First-principles data

| compound | space group | system | observed | functional | remark | result |
|---|---|---|---|---|---|---|
| PdSeO3 | P21/m | - | a = 3.888, b = 6.417, c = 6.105 Å (single crystal, 193 K, single-crystal X-ray diffraction, on the paper's own axes) | r²SCAN+rVV10 | - | unit-cell parameter a 3.870 Å; lattice parameter b 6.384 Å; lattice constant c 6.113 Å; ρ_calc 5.165 g/cc; average nearest-neighbor distance 1.781 Å; lattice angle β of the conventional cell 96.41 ° |
| Ta10CoIr | C2/m | - | - | rev-vdW-DF2 | - | net magnetic moment μ 0.0 μB/atom |
| Rb₂HgBi | Cmcm | - | - | SG4 | - | formation energy per atom -0.2 eV per atom |
| ordered Hg₀.₇₅Zn₀.₂₅Se₀.₅Te₀.₅ | R3m | - | - | PET-OMat-S (machine-learned potential) | - | bulk modulus 39 GPa |
| PtAuAgIn | P42/mmc | - | - | optB88-vdW | - | near-Fermi-level density of states (DOS, window half-width ≈ 0.2 eV) 0.376 states/eV per atom |
| ordered Sn₀.₅Si₀.₅PbO₄ | Immm | - | - | PET-OMAD-S (machine-learned potential) | without LO-TO splitting | highest phonon wavenumber at q = 0 (without LO–TO splitting) 732 cm^-1 |
| W2Al | I4/mcm | - | - | r2SCAN | without LO-TO splitting | highest phonon wavenumber at q = 0 (without LO–TO splitting) 546 cm^-1 |
| ScPb | Cmcm | - | - | LDA | - | near-Fermi-level density of states (DOS, window half-width ≈ 0.2 eV) 0.618 states/eV per atom; average electron speed at the Fermi level 4.159 10⁵ m/s |
| FeCo₃Al₂ | P4/mmm | - | - | PBEsol | - | near-Fermi-level density of states (DOS, window half-width ≈ 0.4 eV) 0.488 states/eV per atom; spin polarization around the Fermi energy -7.39 %; largest local magnetic moment (spin contribution) 2.808 μ_B |
| Sc₆InN₇ | R-3 | - | - | PET-OMat-S (machine-learned potential) | - | elastic stiffness constant C44 126.6 GPa; VRH Poisson's ratio 0.210; longitudinal sound velocity vl (polycrystalline) 8.675 km/s; shear sound speed (polycrystalline) 5.256 km/s; Debye temperature from elastic constants 761.0 K |
| TiSi2-type TiGe₂ | - | -0.5% [001] uniaxial strain | - | LDA | - | minimum optical phonon frequency ω_min at the Γ point (imaginary modes negative) 92.17 cm^-1 |
| Fr₄AuBr₃ | Cmmm | - | - | r2SCAN | - | calculated band gap 3.4 eV |
| TiNbSi₂As₂ | P4mm | - | - | SevenNet-0 (machine-learned potential) | - | elastic stiffness constant C44 25.04 GPa; VRH Poisson's ratio 0.359; longitudinal sound velocity vl (polycrystalline) 5.684 km/s; shear sound speed (polycrystalline) 2.667 km/s; Debye temperature from elastic constants 352.6 K |
| WO₃ | P-42₁m | under biaxial strain of +0.75% in the (001) plane | unstrained WO3 (P21/c): volume = 13.24 Å³/atom (diffraction) | MACE-MPA-0 (machine-learned potential) | doubtful | atomic volume 15 Å³/atom |
| RhCo₂Al₄ | R-3m | - | - | optPBE-vdW | - | atomic volume 14 Å³/atom |
| W2SnSeS4Te | Cm | - | - | LDA | - | calculated band gap 0.2 eV |